DFT results

formula & space group & method & result & experiment \\
\hline
Ho5Tl3 & P63/mcm & DFT-PBE & density ρ 10.32 g/cc; energy above the convex hull of competing phases 9 meV per atom; density of states at the Fermi level 1.24 per eV per atom & - \\
KMgO₈ & I-4c2 & DFT-r2SCAN & E_form -0.7 eV atom⁻¹ & - \\
AgLuTe2 & P3m1 & DFT-HSE06 & total magnetic moment per atom 0.0 μB/atom & - \\
Bi₂GdO₄Cl & P4/mmm & r2SCAN+rVV10 & total magnetic moment per atom 0.0 μB/atom & - \\
CuBS2 & Pna21 & DFT-HSE06 & computed energy band gap 3.3 eV & CuBS2 (I-42d): band gap 3.61 eV (powder, UV-Vis diffuse reflectance) \\
K2Co(HPO3)2·2H2O & C2/m & DFT-r2SCAN & maximum on-site magnetic moment 2.59 μ_B; μ_0M_s 0.00 T; lowest energy among non-FM spin configurations, referenced to FM -2 meV per magnetic atom & - \\
MoP₈ & C2/m & DFT-r2SCAN & volume per atom 18 Å3/atom & - \\
NbTlSe₂ & P-6m2 & r2SCAN+rVV10 & volume per atom 25 Å3/atom & - \\
layered alpha-lithium aluminate & - & PBE0 & E_form -2.9 eV atom⁻¹ & LiAlO2 (phase not stated): formation enthalpy -1190 kJ/mol (298 K) \\
AlCuNa₂P₂ & Ibam & DFT-HSE06 & computed E_g (direct) 2.16 eV & - \\
Zn₁₁Cu₆La₂ & R-3m & DFT-r2SCAN & E_form -0.2 eV atom⁻¹ & - \\
Mo₅K₂O₁₅ & C2/m & r2SCAN+rVV10 & E_form -2.2 eV atom⁻¹ & - \\
Be₂HCl₃ & C2 & r2SCAN+rVV10 & E_form -1.3 eV atom⁻¹ & - \\
Fe₂Ba₄Te₄I₅ & I4/m & r2SCAN+rVV10 & E_form -1.5 eV atom⁻¹ & - \\
Zn₂NH₂P & Cm & DFT-r2SCAN & E_form -0.3 eV atom⁻¹ & - \\
FeVO₄H & Cc & DFT-HSE06 & E_form -1.9 eV atom⁻¹ & - \\
AlSb & F-43m & diffusion Monte Carlo on cohesion (with LDA's fixed nodes) & DMC atomization energy per atom 3.30 eV atom⁻¹ & cohesive energy 160 kcal/mol (ZnS type, atomization enthalpy at 298 K, thermochemical cycle) \\
W₉B₄P₄ & P-4m2 & DFT-r2SCAN & density ρ 14.11 g/cc; energy above the convex hull of competing phases 94 meV per atom; atomization energy per atom 6.76 eV atom⁻¹; density of states at the Fermi level 0.44 per eV per atom & - \\
kalsilite (AlKSiO₄) & P6₃ & DFT-r2SCAN & density ρ 2.61 g/cc; atomization energy per atom 5.95 eV atom⁻¹ & density 2.61 g/cm³ (kalsilite) \\
GaNi₃Mg₂O₈ & Imm2 & DFT-r2SCAN & total magnetic moment per atom 0.1 μB/atom & - \\
YBiS3 & Pnma & r2SCAN with spin-orbit coupling & spin splitting at the top of the valence band with the r2SCAN meta-GGA 0.000 meV; r2SCAN Rashba coefficient α_R at the valence band maximum 0.00 eV Å; CBM spin splitting (r2SCAN) 0.000 meV; r2SCAN Rashba coefficient α_R at the CBM 0.00 eV Å; valence-band-edge valley splitting calculated with r²SCAN 0.000 meV & - \\
ReGaCl₈ & Cmcm & r2SCAN+rVV10 & computed E_g (direct) 0.14 eV & - \\
TaHfMnO₆ & P4₂nm & DFT-PBE & computed E_g (direct) 0.33 eV & - \\
PbThO2(TeO3) & Cm & r2SCANh & energy above the convex hull of competing phases 63 meV per atom & - \\
lithium tetrafluoroborate & P3₁ & DFT-r2SCAN & total magnetic moment per atom 0.0 μB/atom & - \\
GeV₅O₁₂ & Cmmm & DFT-r2SCAN & volume per atom 10 Å3/atom & - \\
Ca5V4O9 & C2/m & DFT-PBEsol & maximum on-site magnetic moment 1.90 μ_B; μ_0M_s 0.00 T; lowest energy among non-FM spin configurations, referenced to FM -280 meV per magnetic atom & - \\
HfTa3Se2 & P4mm & r2SCAN+rVV10 & E_form -0.7 eV atom⁻¹ & - \\
FeMoS3O12 & R-3 & a learned potential, on a structure that the potential relaxed and DFT didn't & V_MLIP (MLIP-relaxed geometry, not DFT-relaxed) 13.07 Å3/atom; ΔE_f with both energy and relaxation from an ML potential instead of DFT -1.594 eV atom⁻¹; MLIP energy above competing phases (MLIP-relaxed structure, no DFT relaxation) 6 meV per atom & - \\
Cr₂EuSi₂B & P4/mmm & DFT-PBE & computed energy band gap 0.0 eV & - \\
GdTe2O5Cl & Pmma & r2SCAN+rVV10 & E_form -1.9 eV atom⁻¹ & - \\
cubic K2SiF6 & Fm-3m & PBE0 & computed energy band gap 10.4 eV & optical gap 9.6 eV (powder, 7.3 K, exciton peak in synchrotron VUV luminescence excitation spectrum) \\